When Ba2MnO6Ta in No. 139 is calculated with r²SCAN+U, the shear modulus of elasticity is 88.8 GPa, the elastic modulus (E) is 222 GPa, the Poisson's ratio is 0.25, the theoretical density is 7.48 g cm⁻³, the K is 139 GPa and the universal elastic anisotropy index is 0.44. We ran r²SCAN on Bi2Cu2O4Se2Zr in No. 139 and found that its shear modulus of elasticity is 52.1 GPa, its elastic modulus (E) is 136 GPa, its Poisson's ratio is 0.30, its theoretical density is 8.41 g cm⁻³, its K is 111 GPa and its universal elastic anisotropy index is 0.59. When NiPtV in No. 44 is calculated with r²SCAN, the shear modulus of elasticity is 104 GPa, the elastic modulus (E) is 276 GPa, the Poisson's ratio is 0.32, the theoretical density is 13.2 g cm⁻³, the K is 254 GPa and the universal elastic anisotropy index is 1.3. When CoGa3Ho8 in No. 186 is calculated with r²SCAN, the shear modulus of elasticity is 33.1 GPa, the elastic modulus (E) is 84.3 GPa, the Poisson's ratio is 0.27, the theoretical density is 9.06 g cm⁻³, the K is 61.0 GPa and the universal elastic anisotropy index is 0.53. When Pd2Sc in No. 62 is calculated with r²SCAN, the shear modulus of elasticity is 47.2 GPa, the elastic modulus (E) is 127 GPa, the Poisson's ratio is 0.35, the theoretical density is 8.72 g cm⁻³, the K is 142 GPa and the universal elastic anisotropy index is 0.68. When IrNiY2 in No. 11 is calculated with r²SCAN, the shear modulus of elasticity is 34.7 GPa, the elastic modulus (E) is 92.8 GPa, the Poisson's ratio is 0.34, the theoretical density is 8.54 g cm⁻³, the K is 94.0 GPa and the universal elastic anisotropy index is 0.52. We ran r²SCAN on Fe3Sb in No. 225 and found that its shear modulus of elasticity is 37.8 GPa, its elastic modulus (E) is 104 GPa, its Poisson's ratio is 0.37, its theoretical density is 8.88 g cm⁻³, its K is 133 GPa and its universal elastic anisotropy index is 8.2. We ran r²SCAN on tetragonal scheelite bismuth orthovanadate and found that its shear modulus of elasticity is 45.7 GPa, its elastic modulus (E) is 123 GPa, its Poisson's ratio is 0.35, its theoretical density is 7.06 g cm⁻³, its K is 135 GPa and its universal elastic anisotropy index is 0.81. In the lab, BiVO4 (C2/c) shows a bulk modulus of 150 GPa. In the lab, BiVO4 (pucherite, Pbcn) shows a density of 6.57 g/cm³ (calculated from X-ray cell). We ran r²SCAN on HoNiIn in P-62m and found that its shear modulus of elasticity is 31.1 GPa, its elastic modulus (E) is 84.2 GPa, its Poisson's ratio is 0.35, its theoretical density is 9.56 g cm⁻³, its K is 96.1 GPa and its universal elastic anisotropy index is 1.8. We ran r²SCAN on CuPt9Ti2 in No. 123 and found that its shear modulus of elasticity is 98.0 GPa, its elastic modulus (E) is 260 GPa, its Poisson's ratio is 0.33, its theoretical density is 17.9 g cm⁻³, its K is 251 GPa and its universal elastic anisotropy index is 0.24. We ran r²SCAN+rVV10 on C5H8FNO2 in P212121 and found that its shear modulus of elasticity is 10.7 GPa, its elastic modulus (E) is 28.0 GPa, its Poisson's ratio is 0.30, its theoretical density is 1.65 g cm⁻³, its K is 22.6 GPa and its universal elastic anisotropy index is 1.9. When mullite-type Mn2O5Sm is calculated with r²SCAN+U, the shear modulus of elasticity is 86.7 GPa, the elastic modulus (E) is 223 GPa, the Poisson's ratio is 0.29, the theoretical density is 6.22 g cm⁻³, the K is 168 GPa and the universal elastic anisotropy index is 0.34. In experiments on Mn2O5Sm (Pbam), the density is 6.25 g/cm³ (X-ray). We ran r²SCAN on C3In2N6 in No. 167 and found that its shear modulus of elasticity is 30.5 GPa, its elastic modulus (E) is 81.5 GPa, its Poisson's ratio is 0.33, its theoretical density is 3.75 g cm⁻³, its K is 68.3 GPa and its universal elastic anisotropy index is 2.7. When Ru3Sb2Zr2 in No. 160 is calculated with r²SCAN, the shear modulus of elasticity is 89.4 GPa, the elastic modulus (E) is 230 GPa, the Poisson's ratio is 0.29, the theoretical density is 9.42 g cm⁻³, the K is 180 GPa and the universal elastic anisotropy index is 0.02. We ran r²SCAN on GaMg2SrZn in No. 107 and found that its shear modulus of elasticity is 15.8 GPa, its elastic modulus (E) is 42.1 GPa, its Poisson's ratio is 0.33, its theoretical density is 3.74 g cm⁻³, its K is 42.0 GPa and its universal elastic anisotropy index is 4.0. When Ag2BeSiSe4 in I-4 is calculated with r²SCAN, the shear modulus of elasticity is 19.0 GPa, the elastic modulus (E) is 51.8 GPa, the Poisson's ratio is 0.36, the theoretical density is 5.29 g cm⁻³, the K is 61.3 GPa and the universal elastic anisotropy index is 0.51. We ran r²SCAN on GeP3Se4Y8 in No. 166 and found that its shear modulus of elasticity is 55.3 GPa, its elastic modulus (E) is 136 GPa, its Poisson's ratio is 0.23, its theoretical density is 5.19 g cm⁻³, its K is 82.3 GPa and its universal elastic anisotropy index is 0.59. We ran r²SCAN on MgPt2Y2 in No. 127 and found that its shear modulus of elasticity is 31.0 GPa, its elastic modulus (E) is 83.9 GPa, its Poisson's ratio is 0.36, its theoretical density is 8.92 g cm⁻³, its K is 96.5 GPa and its universal elastic anisotropy index is 0.57. We ran r²SCAN on Pt4SbSrZn in No. 148 and found that its shear modulus of elasticity is 45.7 GPa, its elastic modulus (E) is 124 GPa, its Poisson's ratio is 0.36, its theoretical density is 13.5 g cm⁻³, its K is 147 GPa and its universal elastic anisotropy index is 1.1. We ran r²SCAN on Re3As7 in Im-3m and found that its shear modulus of elasticity is 89.6 GPa, its elastic modulus (E) is 229 GPa, its Poisson's ratio is 0.28, its theoretical density is 10.6 g cm⁻³, its K is 173 GPa and its universal elastic anisotropy index is 0.15. We ran r²SCAN on CaGa2LaPd2 in No. 164 and found that its shear modulus of elasticity is 17.0 GPa, its elastic modulus (E) is 46.9 GPa, its Poisson's ratio is 0.38, its theoretical density is 6.68 g cm⁻³, its K is 54.4 GPa and its universal elastic anisotropy index is 1.1. When Hf3BN2 in Immm is calculated with r²SCAN, the shear modulus of elasticity is 181 GPa, the elastic modulus (E) is 434 GPa, the Poisson's ratio is 0.20, the theoretical density is 12.9 g cm⁻³, the K is 241 GPa and the universal elastic anisotropy index is 0.03. When niobium phosphide (NbP) in No. 187 is calculated with r²SCAN, the shear modulus of elasticity is 119 GPa, the elastic modulus (E) is 296 GPa, the Poisson's ratio is 0.24, the theoretical density is 6.42 g cm⁻³, the K is 187 GPa and the universal elastic anisotropy index is 0.81. Experimentally, NbP (I41md) has a density of 6.504 g/cm³ (X-ray) and a bulk modulus of 207 GPa (synchrotron XRD in a diamond anvil cell). We ran r²SCAN on AgGaIn in No. 216 and found that its shear modulus of elasticity is 12.8 GPa, its elastic modulus (E) is 35.8 GPa, its Poisson's ratio is 0.40, its theoretical density is 7.40 g cm⁻³, its K is 61.5 GPa and its universal elastic anisotropy index is 0.71. We ran r²SCAN on As4S3SiY8 in No. 166 and found that its shear modulus of elasticity is 58.1 GPa, its elastic modulus (E) is 142 GPa, its Poisson's ratio is 0.22, its theoretical density is 5.01 g cm⁻³, its K is 83.9 GPa and its universal elastic anisotropy index is 0.47. When L12 Co3Pt is calculated with r²SCAN, the shear modulus of elasticity is 101 GPa, the elastic modulus (E) is 260 GPa, the Poisson's ratio is 0.29, the theoretical density is 12.6 g cm⁻³, the K is 208 GPa and the universal elastic anisotropy index is 2.0. When C17H11NdO11 in P-1 is calculated with r²SCAN+rVV10, the shear modulus of elasticity is 12.0 GPa, the elastic modulus (E) is 30.3 GPa, the Poisson's ratio is 0.26, the theoretical density is 2.27 g cm⁻³, the K is 14.9 GPa and the universal elastic anisotropy index is 9.2. When Co2In3Zr3 in No. 189 is calculated with r²SCAN, the shear modulus of elasticity is 64.3 GPa, the elastic modulus (E) is 162 GPa, the Poisson's ratio is 0.26, the theoretical density is 8.01 g cm⁻³, the K is 114 GPa and the universal elastic anisotropy index is 0.12. We ran r²SCAN+rVV10 on C4H14O8P2Zn in No. 15 and found that its shear modulus of elasticity is 10.0 GPa, its elastic modulus (E) is 25.9 GPa, its Poisson's ratio is 0.29, its theoretical density is 1.94 g cm⁻³, its K is 16.1 GPa and its universal elastic anisotropy index is 5.1. When Mg4IrAg3 in P4/mmm is calculated with r²SCAN, the shear modulus of elasticity is 43.5 GPa, the elastic modulus (E) is 111 GPa, the Poisson's ratio is 0.28, the theoretical density is 7.44 g cm⁻³, the K is 84.4 GPa and the universal elastic anisotropy index is 1.1. We ran r²SCAN on Ge5La5Pt2 in No. 12 and found that its shear modulus of elasticity is 29.1 GPa, its elastic modulus (E) is 77.0 GPa, its Poisson's ratio is 0.32, its theoretical density is 7.88 g cm⁻³, its K is 69.6 GPa and its universal elastic anisotropy index is 0.65. We ran r²SCAN on AlGeMo6 in No. 200 and found that its shear modulus of elasticity is 133 GPa, its elastic modulus (E) is 337 GPa, its Poisson's ratio is 0.27, its theoretical density is 9.30 g cm⁻³, its K is 244 GPa and its universal elastic anisotropy index is 0.17.